Within r2SCAN+rVV10, Mg2SnO4 (I4/mmm, #139) is found to have a cell volume per atom of 10.9 Å³/atom.
Within r2SCAN meta-GGA, TiMn2C2 (P-3m1, #164) is found to have a cell volume per atom of 10.1 Å³/atom.
W2Ge (P21/m, #11) was studied in r2SCAN meta-GGA, where its cell volume per atom equals 18.3 Å³/atom.
Within r2SCAN meta-GGA, YbZnCl5 (P-1, #2) is found to have a cell volume per atom of 31.6 Å³/atom.
Within r2SCAN meta-GGA, Fe9Sn (R-3m, #166) is found to have a cell volume per atom of 13.3 Å³/atom.
HfAgSn2 (I-4m2, #119) was studied in r2SCAN meta-GGA, where its cell volume per atom equals 21.2 Å³/atom.
Co3Se4 (Cmmm, #65) was studied in r2SCAN meta-GGA, where its cell volume per atom equals 18.4 Å³/atom. In the lab, Co3Se4 (C2/m) shows a volume of 16.40 Å³/atom (diffraction).
Within HSE06+D3, HfSbSiSe6 (P-1, #2) is found to have a cell volume per atom of 25.2 Å³/atom.
AuSbTe3 (P63/mmc, #194) was studied in r2SCAN+rVV10, where its cell volume per atom equals 31.1 Å³/atom.
Within r2SCAN meta-GGA, Be13Si3B6C2 (P-4m2, #115) is found to have a cell volume per atom of 8.1 Å³/atom.
CuMgCrTe3 (C2/m, #12) was studied in r2SCAN+rVV10, where its cell volume per atom equals 24.2 Å³/atom.
Within r2SCAN+rVV10, FeSc2RuTe6 (Pmn21) is found to have a cell volume per atom of 25.5 Å³/atom.